Simulation summary

X1-Y$_2$SiO$_5$ by r²SCAN → mean atomic volume 12 Å³ per atom; vs expt.: Y2SiO5 (C2/c): volume = 13.32 Å³/atom (diffraction)
trigonal ZrTiInN (0001) (No. 164), Zr-terminated, with N beneath by r²SCAN → vacuum work function 4.5 eV
orthorhombic NdNiAl$_4$ (010) (No. 63), terminated by half a plane of Al, with Al beneath by r²SCAN → vacuum work function 4.0 eV
tetragonal Mg$_2$HgCdS$_4$ (No. 121), Mg vacancy defect (v$_{\mathrm{Mg}}$), growth conditions giving the lowest defect formation energy by r2SCAN with HSE06 band edges (remark: further charges may be stable) → defect formation enthalpy with the Fermi energy at midgap 2.14 eV
tetragonal GaMoO$_4$ (310) (No. 109), terminated by 2 O, with GaMo beneath, from the bulk band edges by r2SCAN+U → valence band maximum below the vacuum level 6.8 eV
monoclinic LaCuTeS (010) (No. 14), S-terminated, with Cu beneath, from the bulk band edges by HSE → valence band maximum below the vacuum level 5.5 eV
Cd4Te2SeS (I-42m), F on Te's site by r2SCAN+rVV10 with HSE06 band edges → (−1/+1) level relative to the valence band maximum 1.10 eV, (−1/+1) level's depth below the conduction band minimum 0.28 eV
gamma-Sn$_3$N$_4$, Sn vacancy defect (v$_{\mathrm{Sn}}$), Wyckoff position 16d at (0.5, 0.5, 0.5), chemical potentials set by the host's decomposition phases by r2SCAN with HSE06 band edges (remark: further charges may be stable) → defect formation enthalpy with the Fermi energy at midgap 5.39 eV
monoclinic C$_4$H$_6$O$_7$Sr (10$\bar{1}$) (No. 4), terminated by H (out of CH), with 2 O, H, H, O, C, C (out of CH) and H beneath, from the bulk band edges by HSE → conduction band minimum below the vacuum level 1.6 eV
LaAlO3, F migration by the interstitial mechanism, rhombohedral, charge -1 by HSE (remark: this method missed its lab check) → E$_{mig}$ for diffusion in three dimensions 0.73 eV
rhombohedral CdAlAsSe (No. 160), N substitutional on Se (N$_{\mathrm{Se}}$), growth conditions giving the lowest defect formation energy by r2SCAN+rVV10 with HSE06 band edges → defect formation enthalpy with the Fermi energy at midgap 2.65 eV
Hf$_{0.625}$Nb$_{0.375}$O$_2$ (No. 14), random solid solution by r²SCAN → mean atomic volume 11 Å³ per atom